Crystal  Space group  Method  MLIP-relaxed volume (no DFT relaxation) [Å³/atom]  MLIP formation energy (MLIP-relaxed structure, no DFT relaxation) [eV atom⁻¹]  MLIP energy above competing phases (MLIP-relaxed structure, no DFT relaxation) [meV atom⁻¹]  experiment
AlAsO4  No. 65  a learned potential, on a structure that the potential relaxed and DFT didn't  8.78  -2.338  -93  AlAsO4 (P3121): volume = 13.68 Å³/atom (diffraction), formation enthalpy = -1431.1 kJ/mol (298.15 K)
Ni3InGa2  No. 191  a learned potential, on a structure that the potential relaxed and DFT didn't  14.84  -0.375  29  -
SnGe2Se3  No. 156  a learned potential, on a structure that the potential relaxed and DFT didn't  25.43  -0.291  47  -
Hf4Os7As6  No. 229  a learned potential, on a structure that the potential relaxed and DFT didn't  15.76  -0.445  163  -